Calculations on In3BP3As [Amm2] with BEEF-vdW yield a V/N of 23.4 Å³/atom.

With LDA (VWN), we obtain for YHCl2 [P63/mmc] a harmonic mean of the directional hole effective masses of 1.916 m_e.

Calculations on Sc4ZrN5 [I4/m] (+1% biaxial strain in the (100) plane) with r2SCAN yield a V/N of 11.7 Å³/atom.

Calculations on MgBeSnPbAs4 [P1] with PBEsol yield a V/N of 25.2 Å³/atom.

With PBEsol, we obtain for UPt2Al3 intermetallic [P6/mmm] (remark: not the ground state) a formation enthalpy of -0.69 eV per atom.

With HSE06, we obtain for GeSb4S7 [P-3m1] (-0.75% biaxial strain in the (0001) plane) an average electron effective mass of 0.22 m_e.

With rSCAN, we obtain for chromium telluride (Cr3Te4) [R-3] a D(E) averaged from about 0.4 eV below to about 0.4 eV above E_F of 0.565 states/eV per atom.

Calculations on CoNi2InSb [P3m1] with PBEsol yield an elastic stiffness coefficient c33 of 248.3 GPa, an elastic stiffness coefficient c44 of 56.63 GPa, an isotropic Poisson ratio (VRH) of 0.330, a polycrystalline P-wave velocity of 4.936 km s⁻¹, a shear sound speed (polycrystalline) of 2.487 km s⁻¹ and a Debye temperature from elastic constants of 336.1 K.

With LDA, we obtain for iridium aluminum oxide (IrAlO4) [I41md] a V/N of 9.5 Å³/atom.

Calculations on cadmium bismuth sulfide (CdBi2S4) [R-3m] with rev-vdW-DF2 yield a calculated band gap of 0.74 eV.

With SCAN, we obtain for Ba2La2O5 [P21/c] a median of the energy distribution of optical transitions of 8.591 eV.

With PET-OMat-S (machine-learned potential), we obtain for FeCo4Mn [P6/mmm] (remark: without LO-TO splitting) a highest phonon wavenumber at q = 0 (without LO–TO splitting) of 296 cm-1.

Calculations on Au2In intermetallic [C2/m] with MACE-MPA-0 (machine-learned potential) yield a G_VRH of 11.48 GPa, a modulus of elasticity (Hill average) of 32.91 GPa, an isotropic Poisson ratio (VRH) of 0.434, a polycrystalline P-wave velocity of 2.641 km s⁻¹, a shear sound speed (polycrystalline) of 0.903 km s⁻¹ and a Debye temperature from elastic constants of 112.6 K.

With r2SCAN, we obtain for indium thallium bromide (InTlBr6) [R-3] a G_VRH of 12.48 GPa, a modulus of elasticity (Hill average) of 31.80 GPa, an elastic stiffness coefficient c11 of 35.60 GPa, an elastic stiffness coefficient c12 of 12.23 GPa and an elastic stiffness coefficient c13 of 17.81 GPa.

With r2SCAN+rVV10, we obtain for SnPbCd2Br4I4 [P-1] a longest Sn–neighbour distance in the first coordination sphere of 3.192 Å.

With PBEsol, we obtain for nickel boride (Ni3B2) [Immm] (uniaxial strain ε = +2% along [001]) a V/N of 8.4 Å³/atom.

Calculations on ZrPtAl intermetallic [P-62m] with r2SCAN (remark: doubtful: it relaxed to a cell whose proportions differ from the given one's by over 8%) yield an incompressibility of 166 GPa.

Calculations on Cs3TeO4F [I4/mcm] with PBEsol yield an incompressibility of 23 GPa.

Calculations on Cu5Al4 intermetallic [I4/mmm] with LDA yield a D(E) averaged from about 0.2 eV below to about 0.2 eV above E_F of 0.335 states/eV per atom.

With MACE-MPA-0 (machine-learned potential), we obtain for lanthanum indium bismuth selenide (LaIn2BiSe4) [P2/m] (+2.4% (010) biaxial strain) a strain energy E_s of 6.557 meV per atom and an average in-plane normal stress (+ tensile, − compressive) of 1.355 GPa.

With HSE06+D3(BJ), we obtain for C30H16N9 [P-1] (at 1 GPa) a net magnetization of 0.02 μB per atom.

With HSE06+D3(BJ), we obtain for GeSeTe [P1] (remark: doubtful: it includes the strain energy of another functional's geometry) a formation enthalpy of -0.09 eV per atom.

With PBEsol, we obtain for titanium niobium telluride (Ti2NbTe4) [C2/m] a formation enthalpy of -0.62 eV per atom.

With HISS, we obtain for cobalt zirconium nitride (CoZr4N5) [I4/m] (non-spin-polarized) (remark: doubtful: it includes the strain energy of another functional's geometry) an energy relative to the ferromagnetically initialized state of 2395 meV per Co atom.

With r2SCAN+rVV10, we obtain for MoSn3S2Se6 [P3m1] (remark: doubtful: the average over energy may be far from the value at the Fermi level itself, and can even change the other way) a D(E) averaged from about 0.4 eV below to about 0.4 eV above E_F of 0.265 states/eV per atom.

With HSE06, we obtain for Sn2CdHgSe4 [P2/m] (on the lattice of Sn2CdHgS4) a calculated band gap of 0.00 eV.

Calculations on WIr3Co2 intermetallic [C2/m] with PBEsol+DMFT yield a maximum long-time d-shell magnetic moment in the paramagnetic phase of 0.453 μ_B, a maximum equal-time d-shell moment of 1.543 μ_B and a mass enhancement m*/m of 1.449.

Calculations on TlSe-type In0.5Ga0.5Te with optB86b-vdW yield a V/N of 29.7 Å³/atom.

Calculations on ordered Bi2Se1.5Te1.5 [R3m] (lattice parameters set to Bi4S3Te3 values) with HSE06 yield a calculated lowest direct band-gap energy E_dir of 0.480 eV.

Calculations on V2Pd3 intermetallic [I4/mmm] with MEAM (force field) yield a V/N of 14.4 Å³/atom.

As measured, SnGeS3 (P21/c) has a band gap of 2.23 eV. With r2SCAN0, we obtain for SnGeS3 [P21/c] a calculated lowest direct band-gap energy E_dir of 3.284 eV.

Calculations on NbPd2 intermetallic [Immm] (+1.2% (001) biaxial strain) with r2SCAN yield a longest Nb–neighbour distance in the first coordination sphere of 2.865 Å and a strain along the (001) plane normal of -0.920 %.